Simulation summary

| Formula | Symmetry | Case | measured | Functional | Result |
|---|---|---|---|---|---|
| N6Nb5Ta | #189 | - | - | PET-OMat-S (machine-learned potential) | mean atomic volume 10.9 Å³ per atom |
| AlAsIn2P2 | #119 | -0.8% biaxial strain in the (001) plane | - | DFT-HSE06 | calculated direct band gap 1.744 eV |
| Sn2TaV | #44 | - | - | DFT-PBEsol | mean atomic volume 21.1 Å³ per atom |
| VCoSi | F-43m | +2.4% biaxial strain in the (001) plane | unstrained VCoSi (Pnma): volume 12.23 Å³/atom (293 K, diffraction) | DFT-PBEsol | mean atomic volume 13.2 Å³ per atom |